Calculated properties

PbAs (P63/mmc) by r2SCAN+rVV10 -> volume per atom 26.4 A^3/atom
Ti₂LaBaO₆ (No. 123), 10 GPa by SevenNet-l3i5 (machine-learned potential) -> volume per atom 12.1 A^3/atom
Tl₆Co₅Mn (No. 65) by MACE-MPA-0 (machine-learned potential) -> volume per atom 17.3 A^3/atom
ordered In₀.₅Ga₀.₅BN₂ (No. 121) by GGA-PBEsol -> volume per atom 9.1 A^3/atom
MoReS₂Se₂ (No. 160) by r2SCAN+D3(BJ) -> volume per atom 19.0 A^3/atom
Au₃Ni₅ (No. 65) by HSE06 hybrid DFT (remark: doubtful: the cell isn't fully relaxed) -> volume per atom 14.2 A^3/atom
PtSnHfS₆ (No. 156) by vdW-DF3-opt2 -> volume per atom 21.1 A^3/atom
Mn₂Ca₃O₇ (No. 139) by GGA-PBEsol (remark: not the ground state) -> volume per atom 10.9 A^3/atom [measured: Mn2Ca3O7 (Cmcm): volume 11.21 Å³/atom (diffraction)]
Sn₂AuCo₉ (No. 164) by MACE-MPA-0 (machine-learned potential) -> volume per atom 13.0 A^3/atom
Ni₂PtCoSi₄ (No. 6), -2% [100] uniaxial strain by GFN1-xTB (tight binding) (remark: doubtful: it relaxed to a cell whose proportions differ from the given one's by over 8%) -> volume per atom 13.9 A^3/atom
gamma-MnS (P63mc), at 6 GPa by GGA-PBEsol (remark: not the ground state) -> volume per atom 12.2 A^3/atom [measured: MnS (F-43m) at ambient pressure: volume 21.95 Å³/atom (diffraction)]
ordered GaP₀.₂As₀.₈ (No. 44), -1.5% (001) biaxial strain by GFN1-xTB (tight binding) -> volume per atom 23.3 A^3/atom